Calculated properties

formula & space group & system & functional & remark & result & measured \\
\hline
PbF2 & Fm-3m & -1.2% biaxial strain in the (001) plane & PBE & - & conduction-band effective mass 0.70 m₀ & - \\
CuTiO$_{2}$ & R3m & - & SevenNet-0 (machine-learned potential) & doubtful: it relaxed to a cell whose proportions differ from the given one's by over 8% & V/N 10.4 Å³/atom & - \\
NaLiBi$_{2}$O$_{6}$ & R32 & - & SevenNet-0+D3(BJ) (machine-learned potential) & - & ΔE$_{f}$ -1.24 eV atom⁻¹ & - \\
LiAg$_{2}$Ga & Fm$\bar{3}$m & - & PBEsol & - & calculated density 7.971 g/cm³; nearest-neighbor distance averaged over all atoms 2.705 Å; lattice constant a 6.246 Å; mean distance d$_{avg}$ of the 8 nearest atoms from the Ga site 2.705 Å & - \\
MgCdScGa$_{3}$O$_{8}$ & R3m & - & MACE-MPA-0 (machine-learned potential) & - & polycrystalline shear modulus in the Voigt-Reuss-Hill approximation 58.90 GPa; E$_{VRH}$ 156.4 GPa; elastic stiffness c11 244.8 GPa; elastic stiffness c12 109.6 GPa; elastic stiffness c13 94.22 GPa; elastic stiffness c33 275.3 GPa & - \\
ordered Bi$_{2}$Te$_{1.5}$Se$_{1.5}$ & - & isolated sheet, in-plane ε$_{xx}$ = ε$_{yy}$ = +2.25% & PBEsol & - & calculated minimum direct band gap 1.045 eV & - \\
Mn2CoAu & P4/mmm & +5.4% shear strain between [110] and [001] & PBE & not the ground state & density of states within about 0.2 eV of the Fermi energy 0.489 states/eV per atom; average electron speed at the Fermi level 4.766 10⁵ m/s; spin polarization ratio near the Fermi energy -18.75 %; maximum atom-resolved spin moment 3.501 Bohr magnetons & - \\
ordered In$_{0.75}$Ga$_{0.25}$N & Cm & (100) in-plane biaxial strain of -2.4% & PBEsol & - & longest Ga bond length in the first coordination shell 1.996 Å; relative change in the (100) interplanar spacing 1.683 % & - \\
ordered Ta$_{0.5}$Nb$_{0.5}$C & P$\bar{6}$m2 & - & r²SCAN & - & density of states within about 0.2 eV of the Fermi energy 0.349 states/eV per atom; average electron speed at the Fermi level 4.751 10⁵ m/s & - \\
Bi$_{2}$O$_{2}$ICl & Pmn2$_{1}$ & - & MACE-MPA-0+D3(BJ) (machine-learned potential) & - & lowest optical phonon frequency at Γ (imaginary shown as negative) 22.15 cm⁻¹ & - \\
InSe & - & isolated sheet & HSE06@PBE & - & IP 6.39 eV & - \\
ordered Al$_{0.75}$In$_{0.25}$P & P$\bar{4}$3m & - & LDA & - & lowest optical phonon frequency at Γ (imaginary shown as negative) 92.97 cm⁻¹ & - \\
ordered MgTe$_{0.25}$Se$_{0.75}$ & R3m & (0001) in-plane biaxial strain of -2% & RPBE & - & V/N 28.8 Å³/atom & - \\
CsRbSr2Cl6 & Amm2 & - & HSE06@PBE & - & calculated band gap 6.62 eV & - \\
BaAl2SnO6 & R3 & - & PBE & - & calculated band gap 1.80 eV & - \\
ordered Zr$_{0.75}$Ti$_{0.25}$N & I4/mmm & - & PET-OMAD-S (machine-learned potential) & - & V/N 11.2 Å³/atom & - \\
SiC & P3m1 & +0.75% biaxial strain in the (0001) plane & GFN1-xTB (tight binding) & - & V/N 11.4 Å³/atom & unstrained SiC (R3m): volume = 10.33 Å³/atom (diffraction) \\
TaVSe$_{5}$ & I4mm & - & CHGNet 0.3.0 (machine-learned potential) & - & V/N 39.4 Å³/atom & - \\
Ga$_{2}$Al$_{3}$BSb$_{6}$ & P3m1 & - & PBE & - & V/N 28.2 Å³/atom & - \\
PbNiCo2O4 & P2/m & - & PBEsol & - & calculated density 8.604 g/cm³; nearest-neighbor distance averaged over all atoms 1.935 Å; lattice constant a 4.836 Å; unit-cell edge length b 2.900 Å; c-axis lattice parameter 6.356 Å; angle β between the conventional lattice vectors a and c 104.2 ° & - \\
Hf5SiN8 & I-4 & - & PBE0@PBE & - & calculated band gap 3.41 eV & - \\
Pd$_{3}$Ni & C2/c & - & r²SCAN & - & V/N 14.2 Å³/atom & - \\
SnSi2O6 & C2 & +3% uniaxial strain along [100], other dimensions held & PET-MAD-S 1.6 (machine-learned potential) & without LO-TO splitting & top zone-centre optical mode 1069 cm⁻¹ & - \\
ordered GeS$_{0.5}$Se$_{0.5}$ & Pmn2$_{1}$ & - & PBE & - & calculated minimum direct band gap 1.170 eV & GeS0.5Se0.5 (alloy, Pnma): smallest direct gap = 1.38 eV (polarised absorption and photoreflectance) \\
ZrPtS$_{4}$ & P3m1 & - & PBE+D3(BJ) & without LO-TO splitting & top zone-centre optical mode 343 cm⁻¹ & - \\
NaCl-type LiH & - & (111) in-plane biaxial strain of -2% & PBE & - & V/N 7.8 Å³/atom & unstrained LiH (Fm-3m): volume = 8.16 Å³/atom (diffraction) \\
RbAgNiO2 & Cccm & - & r²SCAN & - & maximum atom-resolved spin moment 1.510 Bohr magnetons & - \\
HfZrO4 & P21/m & - & rSCAN & - & calculated band gap 4.81 eV & - \\
MnPtNi$_{2}$ & Pmmm & - & PBEsol & not the ground state & calculated band gap 0.00 eV & - \\
VO$_{2}$ & Pnma & - & r²SCAN & doubtful: it includes the strain energy of another functional's geometry & ΔE$_{f}$ -2.63 eV atom⁻¹ & VO2 (monoclinic, P21/c): formation enthalpy = -718 kJ/mol (298 K) \\
HfSSe & P$\bar{3}$m1 & P$\bar{3}$m1 ordering, 25% unlike pairs & MACE-MPA-0+D3(BJ) (machine-learned potential) & - & V/N 22.6 Å³/atom & - \\
CaMgO$_{2}$ & Fd$\bar{3}$m & - & PBE & - & ΔE$_{f}$ -2.76 eV atom⁻¹ & - \\